{"compound": "MnNiSeS", "space_group": "Pmm2", "system": "uniaxially strained by -1% along [010]", "method": "r²SCAN+rVV10", "lattice parameter a [angstrom]": 3.608, "unit-cell edge length b [angstrom]": 3.587, "length of lattice vector c [angstrom]": 5.276, "crystallographic density Dx [g cm⁻³]": 5.464, "mean nearest-neighbour (NN) spacing [angstrom]": 2.206, "distance from nickel to the closest atom in its first coordination shell [angstrom]": 2.170}
{"compound": "ZnGaF5", "space_group": "Immm", "system": "-3% uniaxial strain along [100]", "method": "DFT-HSE06", "lattice parameter a [angstrom]": 3.600, "unit-cell edge length b [angstrom]": 6.399, "length of lattice vector c [angstrom]": 7.603, "crystallographic density Dx [g cm⁻³]": 4.362, "mean nearest-neighbour (NN) spacing [angstrom]": 1.875, "distance from fluorine to the closest atom in its first coordination shell [angstrom]": 1.800}
{"compound": "La2MoO6 (lanthanum molybdenum oxide)", "space_group": "I-42m", "method": "DFT-PBEsol", "lattice parameter a [angstrom]": 4.251, "length of lattice vector c [angstrom]": 16.14, "crystallographic density Dx [g cm⁻³]": 5.350, "mean nearest-neighbour (NN) spacing [angstrom]": 2.052, "measured": "a = 4.089, c = 15.99 Å (diffraction)"}
{"compound": "Mg7MnO8", "space_group": "P4/mmm", "system": "-1% uniaxial strain along [110]", "method": "DFT-r2SCAN", "lattice parameter a [angstrom]": 4.214, "length of lattice vector c [angstrom]": 8.496, "crystallographic density Dx [g cm⁻³]": 3.887, "mean nearest-neighbour (NN) spacing [angstrom]": 2.096, "distance from oxygen to the closest atom in its first coordination shell [angstrom]": 2.050, "longest O–neighbour distance in the first coordination sphere [angstrom]": 2.198}